Simulation summary

| Formula | Space group | Functional | Bulk modulus [GPa] | experiment |
|---|---|---|---|---|
| BGO (Bi4Ge3O12) | - | PBE0 | 50 | - |
| cubic BaF2 | Fm-3m, #225 | PBE+D3 | 57 | bulk modulus = 55.52 GPa (fluorite, single crystal, 295 K, adiabatic, from single-crystal constants, ultrasonic pulse) |
| half-Heusler HfCoSb | - | PBEsol | 156 | - |
| cubic CdS | F-43m, #216 | vdW-DF-cx | 60 | CdS (P63mc): bulk modulus = 62 GPa |
| GdFe3(BO3)4 | R32 | r2SCAN, Reuss's bound, as under hydrostatic pressure | 171 | - |
| akimotoite (MgSiO3) | - | vdW-DF3-opt2 | 199 | bulk modulus = 212 GPa (ilmenite, adiabatic) |
| CaGeO3 perovskite | Pnma, #62 | PBE | 166 | bulk modulus = 194 GPa (GdFeO3-type perovskite, isothermal, from high-pressure compression) |
| GdB6 | Pm-3m | r2SCAN+D4 | 182 | bulk modulus = 190 GPa (single crystal, 298 K, X-ray compression) |